Calculated properties

## InGaAlN3 (Cc), +2.4% biaxial strain in the (100) plane, other dimensions held
PET-OMAD-S (machine-learned potential) results
E_strain: 16.40 meV/atom
average in-plane stress (tensile positive): 8.530 GPa

## L12 PtFe3 (Pm-3m)
GGA-PBE results
lowest zone-centre optic mode frequency (negative when imaginary): 127.2 cm^-1

## tetragonal SrTiO3 (I4/mcm)
DFT-LDA results
theoretical band-gap energy: 1.9 eV
measured: band gap = 3.22 eV (perovskite, single crystal, 8 K, photoluminescence)

## Ru2AlO4 (Fd-3m), on the lattice of Fe2AlO4
GGA-PBEsol results
remark: doubtful
DOS within ~0.4 eV of E_F: 0.521 states/eV per atom
spin polarization near E_F: -30.21 %

## NbOS (Cmmm), P = 8 GPa
GGA-PBE results
unit-cell edge length a: 6.670 Å
cell length b: 8.488 Å
cell length c: 3.166 Å
D_calc: 5.224 g/cc
average nearest-neighbor distance: 2.163 Å
mean first-shell distance ⟨R⟩ for the Nb site: 2.041 Å

## SiGe (Cm)
GFN1-xTB (tight binding) results
theoretical band-gap energy: 0.1 eV
measured: Si0.5Ge0.5 (alloy, amorphous): optical gap = 1.45 eV (film, hydrogenated a-Si,Ge:H, about 50 at.% Ge, glow discharge, Tauc plot)

## half-Heusler YNiBi
GGA-PBEsol results
enthalpy of formation: -0.7 eV/atom

## Cr4S3OBr4, sheet, +2% biaxial strain in its plane
GGA-PBEsol results
maximum local spin moment: 2.793 Bohr magnetons
E_strain: 7.023 meV/atom
average in-plane stress σ_2D (+ tensile, − compressive): 2.218 N/m

## NaTaS3 (R3m), P = 2 GPa
r²SCAN results
theoretical band-gap energy: 0.6 eV

## WMoS2Se2 (P-6m2), (0001) biaxial strain, ε = -1.5%
HSE results
theoretical band-gap energy: 1.2 eV
measured: WMoS2Se2 (alloy, P63/mmc): optical gap = 1.74 eV (nanostructure, UV-Vis absorbance)

## CoIr2Si6 (P-3m1), -1% uniaxial strain parallel to [1-100]
GGA-PBE results
volume per atom: 15 A^3/atom

## Li2PdGa (F-43m)
SevenNet-l3i5 (machine-learned potential) results
lowest zone-centre optic mode frequency (negative when imaginary): 118.5 cm^-1

## zinc-blende ZnSe, (001) biaxial strain, ε = +0.5%
PET-OMat-S (machine-learned potential) results
volume per atom: 24 A^3/atom
measured: unstrained ZnSe (F-43m): volume = 22.76 Å³/atom (diffraction)

## Pb3ZrHf2O9 (Pm)
GGA-PBE results
CBM effective mass: 0.34 mₑ

## TmFe4Ge2 (P42/mnm)
GGA-PBE results
unit-cell edge length a: 7.165 Å
cell length c: 3.810 Å

## CdS (F-43m), lattice parameters set to CdSe values
PW91 results
theoretical smallest valence-to-conduction band gap at the same k-point: 0.696 eV
measured: unstrained CdS (sphalerite, F-43m): band gap = 2.42 eV (298 K)

## LiBaTiH6 (F-43m)
WC results
theoretical band-gap energy: 0.0 eV

## Mg2CdZn5O8 (Cm), (001) biaxial strain, ε = -1%
GGA-PBEsol results
volume per atom: 12 A^3/atom

## CdZnSe2 (P3m1), (0001) biaxial strain, ε = +1%
WC results
volume per atom: 26 A^3/atom

## Pt2Si (I4/mmm), +3.6% uniaxial strain along [100]
CHGNet 0.3.0 (machine-learned potential) results
remark: doubtful
E_strain: 4.997 meV/atom
σ_uniaxial (tensile > 0): 2.886 GPa

## zeta phase FeZn13, (001) biaxial strain, ε = +0.5%
r²SCAN results
unit-cell edge length a: 10.67 Å
cell length b: 7.491 Å
cell length c: 5.002 Å
D_calc: 7.667 g/cc
average nearest-neighbor distance: 2.536 Å
minimum first-shell distance around Fe: 2.501 Å
measured: FeZn13 (C2/m): a = 13.424, b = 7.608, c = 5.061 Å (on the paper's own axes); unstrained FeZn13 (monoclinic, C2/m): density = 7.18 g/cm³

## HfVN2 (P4/mmm)
SevenNet-0 (machine-learned potential) results
remark: not the ground state; without LO-TO splitting
highest Γ-point phonon frequency: 412 cm^-1

## MgZrH6 (R-3m), on the lattice of CdZrH6
GGA-PBEsol results
average nearest-neighbor distance: 2.002 Å
average of the 8 shortest interatomic distances from the Mg site: 2.094 Å

## BaY2MnO5 (Immm), +1.6% uniaxial strain along [100], other dimensions held
GGA-PBEsol results
DOS within ~0.2 eV of E_F: 0.213 states/eV per atom
spin polarization near E_F: -42.37 %
maximum local spin moment: 3.740 Bohr magnetons

## Pb2ZrTiO6 (R3m), (0001) biaxial strain, ε = -0.5%
mBJ results
CBM effective mass: 1.75 mₑ

## VNb2TaO8 (Cmmm)
GGA-PBEsol results
DOS within ~0.4 eV of E_F: 0.418 states/eV per atom
spin polarization near E_F: 31.27 %
maximum local spin moment: 1.593 Bohr magnetons

## Cs2RbPb3I9 (P-3m1)
GGA-PBE results
lowest zone-centre optic mode frequency (negative when imaginary): -27.08 cm^-1

## cubic GaAs, +3% uniaxial strain parallel to [110]
GFN1-xTB (tight binding) results
lowest zone-centre optic mode frequency (negative when imaginary): 199.7 cm^-1

## Ta2O5 (Cmmm), -2% uniaxial strain parallel to [010]
PBE0+D3(BJ) results
theoretical band-gap energy: 4.3 eV
measured: unstrained Ta2O5 (phase not stated): band gap = 3.9 eV

## Mg2CdHg2Se5 (I-4m2)
DFT-LDA results
CBM effective mass: 0.05 mₑ

## BaPd2As2 (I4/mmm), initial symmetry C2/m
SevenNet-l3i5 (machine-learned potential) results
total-energy difference E − E_P4/mmm: -19.39 meV/atom

## TiNiSi2 (P4/mmm), +1.6% uniaxial strain parallel to [001]
GGA-PBEsol results
DOS within ~0.2 eV of E_F: 0.495 states/eV per atom
average Fermi velocity: 4.193 10⁵ m/s
E_strain: 1.955 meV/atom
σ_uniaxial (tensile > 0): 3.319 GPa